First-principles data

C4H5N3O2 [P1], +1.5% uniaxial deformation along [100] by HSE06+D3 (remark: doubtful) -> electron band mass 2.61 mₑ
ordered HfTaS2.5Se1.5 [P3m1], at 3 gigapascals by r2SCAN-L -> density of states within about 0.4 eV of the Fermi energy 0.336 states/eV per atom
Be3MgSe4 [P-43m], ε_biax = +3% in the (001) plane, all other strains zero by HSE06+BSE -> refractive index n at 589 nm with electron-hole interaction 2.591
ordered Ba0.5Sr0.5MgSi [P4mm], -3.6% uniaxial deformation along [100] by r2SCAN -> density of states within about 0.2 eV of the Fermi energy 0.067 states/eV per atom, energy relative to the unstrained structure 9.291 meV per atom, longitudinal stress in uniaxial tension (+) or compression (−) -3.075 GPa
Ca4Se3 [R-3m], under biaxial strain of +1% in the (11-20) plane by r2SCAN -> lattice constant c 41.23 Å, ρ 3.190 g/cm^3, mean nearest-neighbor separation 2.964 Å, shortest Se–neighbor distance in the first coordination shell 2.962 Å, maximum distance from Se to its first-shell neighbors 2.989 Å, strain perpendicular to the (11-20) plane -0.568 %
Ni2PtCoW2 [P4mm] by HSE06 -> density of states within about 0.2 eV of the Fermi energy 0.422 states/eV per atom, near-E_F spin polarization -4.72 %, maximum local spin moment 1.976 μ_B
Sc2CrMnCSi2 [Cm], Cm order with 33% unlike pairs by MACE-MPA-0 (machine-learned potential) -> cell volume per atom 14.2 Å³ per atom
V2WCN2 [I4/mmm] by rev-vdW-DF2 -> calculated band gap 0.00 eV
Al2Ga4Ca3 [C2/m] by PBEsol -> cell length a 10.85 Å, length of lattice vector b 4.392 Å, lattice constant c 8.565 Å, ρ 3.889 g/cm^3, mean nearest-neighbor separation 2.736 Å, ∠(a, c) of the conventional cell 108.5 degrees
RhMn4Ta5 [P4/mmm] by MACE-MPA-0 (machine-learned potential) -> E_form -0.29 eV/atom
spinel trinickel tetrasulfide, at 4 gigapascals by MACE-MPA-0 (machine-learned potential) -> cell volume per atom 14.7 Å³ per atom; vs expt.: Ni3S4 (Fd-3m) at ambient pressure: volume 15.10 Å³/atom (diffraction)
GeI3 [R-3], ε_biax = +3% in the (10-10) plane, all other strains zero by GW (G₀W₀@r2SCAN) -> calculated min. direct gap 4.178 eV
Co2TaMg [Fm-3m] by MACE-MPA-0 (machine-learned potential) -> modulus of rigidity (Hill average) 73.79 GPa, E_VRH 193.9 GPa, second-order elastic constant C11 245.8 GPa, second-order elastic constant C12 138.0 GPa, second-order elastic constant C44 91.06 GPa, ν_VRH 0.314
chromium(III) nitride [I4/mmm], under biaxial strain of +1% in the (110) plane by r2SCAN -> density of states within about 0.4 eV of the Fermi energy 0.133 states/eV per atom, maximum local spin moment 2.677 μ_B, energy relative to the unstrained structure 3.533 meV per atom, mean in-plane stress σ_∥ (positive = tensile) 6.678 GPa; vs expt.: unstrained CrN (orthorhombic antiferromagnetic, Pnma): ordered moment 2.36 μB (for Cr, neutron diffraction)
CeRbS2 [R-3m] by r2SCAN+SOC -> total magnetic moment per atom 0.25 μ_B/atom
AlGaZnS4 [I-4], under biaxial strain of -1.2% in the (001) plane by PBEsol -> energy relative to the unstrained structure 1.417 meV per atom, mean in-plane stress σ_∥ (positive = tensile) -0.846 GPa
Pd3Ni3GeSi5 [P4mm], -3.6% uniaxial strain along [110], other dimensions held by HSE12s -> density of states within about 0.4 eV of the Fermi energy 0.222 states/eV per atom, energy relative to the unstrained structure 17.58 meV per atom, longitudinal stress in uniaxial tension (+) or compression (−) -12.66 GPa
In2MnS2Se2 [C2], uud state by PBEsol -> maximum local spin moment 4.140 μ_B, energy difference ΔE with respect to the FM-initialised solution -12.75 meV per Mn atom
Pb7In2 [P-31m] by r2SCAN (remark: doubtful) -> density of states within about 0.2 eV of the Fermi energy 0.411 states/eV per atom
GaIn3P2Sb2 [Amm2] by PET-OMAD-S (machine-learned potential) -> frequency of the lowest Γ-point optical mode (negative values denote imaginary frequencies) 33.43 cm-1
C2H9N4Te4P [Cc] by r2SCAN -> harmonic mean of the directional hole effective masses 0.965 mₑ
TiTaFeCo [F-43m] by LDA -> density of states within about 0.2 eV of the Fermi energy 1.158 states/eV per atom, avg. Fermi velocity v_F 2.802 10⁵ m/s, near-E_F spin polarization 7.21 %, modulus of rigidity (Hill average) 49.52 GPa, E_VRH 138.5 GPa, second-order elastic constant C11 273.0 GPa
ruthenia [P4_2/mnm] by LDA -> cell volume per atom 10.1 Å³ per atom; vs expt.: volume 10.46 Å³/atom (diffraction)
NaNbO3 [P4mm] by SCAN+rVV10 -> calculated band gap 2.17 eV; vs expt.: NaNbO3 (Pbcm): band gap 3.78 eV (295 K, spectroscopic ellipsometry)
C4H10F4GeS2 [P2_1/c], at 1.5 gigapascals by rVV10 -> cell volume per atom 9.4 Å³ per atom; vs expt.: C4H10F4GeS2 (P21/c) at ambient pressure: volume 10.28 Å³/atom (120 K, diffraction)
karrooite (MgTi2O5) [Cmcm], -1.6% biaxial strain in the (010) plane by r2SCAN -> cell length a 3.679 Å, length of lattice vector b 9.863 Å, lattice constant c 9.843 Å, ρ 3.720 g/cm^3, mean nearest-neighbor separation 1.886 Å, shortest O–neighbor distance in the first coordination shell 1.817 Å; vs expt.: MgTi2O5 (Cmcm): a = 3.745, b = 9.728, c = 9.99 Å (diffraction, on the paper's own axes); unstrained MgTi2O5 (Cmcm): density 3.66 g/cm³ (theoretical full density)
InAl3Sb2As2 [R3m] by vdW-DF2 -> cell volume per atom 30.6 Å³ per atom
TaMnIr6 [P4/mmm] by r2SCAN -> density of states within about 0.2 eV of the Fermi energy 0.733 states/eV per atom, near-E_F spin polarization 30.28 %, maximum local spin moment 3.632 μ_B
alpha-PbO2-type tin(IV) oxide [Pbcn] by SCAN+rVV10 -> median photon energy of the optical transitions 9.468 eV
Mn7CuN2 [P4/mmm] by PBEsol (remark: doubtful: the cell isn't fully relaxed) -> cell volume per atom 10.1 Å³ per atom
C8H6ClN [P-1] by HSE06+D3 -> cell volume per atom 11.6 Å³ per atom
Ga4NiLa2Ge2 [I4/mmm] by MACE-MPA-0 (machine-learned potential) -> second-order elastic constant C44 31.22 GPa, ν_VRH 0.257, speed of sound (longitudinal, polycrystalline) 4.171 km s⁻¹, transverse acoustic velocity v_T in polycrystalline form 2.386 km s⁻¹, elastic-constant Debye temperature T_D 285.5 K